{"compound": "orthorhombic HfTi4C2N3", "space_group": "No. 44", "system": "-1% (001) biaxial strain", "method": "PET-OMat-S (machine-learned potential)", "mean atomic volume [Å³/atom]": 10}
{"compound": "InCuO", "space_group": "Cmme", "system": "at 1.5 GPa", "method": "PBEsol", "remark": "doubtful", "b lattice parameter [Å]": 8.698, "unit-cell parameter c [Å]": 3.684, "density ρ [g/cm^3]": 6.764, "relative volume change [%]": -4.606}
{"compound": "2H-SiC", "space_group": "P63mc", "system": "started as wurtzite", "method": "PBE", "mean atomic volume [Å³/atom]": 11, "measured": "volume 10.34 Å³/atom (diffraction)"}
{"compound": "CaMg", "space_group": "Pm-3m", "method": "PBE+D3(BJ)", "mean atomic volume [Å³/atom]": 31}
{"compound": "tetragonal La2TiGaO6", "space_group": "No. 123", "system": "at 5 GPa", "method": "PBE", "N(E_F) [states/eV per atom]": 0.318, "largest local spin magnetic moment μ_spin [Bohr magnetons]": 0.487}
{"compound": "Au", "space_group": "Fm-3m", "method": "PET-MAD-S 1.6 (machine-learned potential)", "K_0 [GPa]": 118, "measured": "bulk modulus 171 GPa (fcc, 298 K, from elastic constants)"}
{"compound": "rhombohedral GaAl4As5", "space_group": "No. 160", "method": "PBEsol", "remark": "doubtful", "one-third of the trace of the high-frequency dielectric tensor": 10.24, "zero-frequency electronic refractive index (directional average)": 3.200}
{"compound": "cubic strontium hafnate", "space_group": "No. 221", "method": "PBE", "remark": "without LO-TO splitting", "highest-frequency Γ mode without LO–TO splitting [cm^-1]": 579}
{"compound": "tetragonal PbSnSeTe", "space_group": "No. 123", "system": "-3% (001) biaxial strain", "method": "PBE", "mean atomic volume [Å³/atom]": 30}
{"compound": "monoclinic Sn4S5Se3", "space_group": "No. 6", "system": "Pm ordering, 54% unlike pairs", "method": "revTPSS", "remark": "doubtful: it includes the strain energy of another functional's geometry", "ΔE_f [eV/atom]": -0.4}
{"compound": "cubic MnPtNi6", "space_group": "No. 225", "system": "+1.2% (111) biaxial strain", "method": "PBEsol", "total magnetic moment per atom [Bohr magnetons per atom]": 1.0}
{"compound": "rutile titanium dioxide", "space_group": "No. 136", "system": "at 12 GPa", "method": "TASK", "remark": "doubtful", "CBM effective mass [mₑ]": 0.87, "measured": "TiO2 (anatase, I41/amd) at ambient pressure: electron mass 1 m_e (single crystal)"}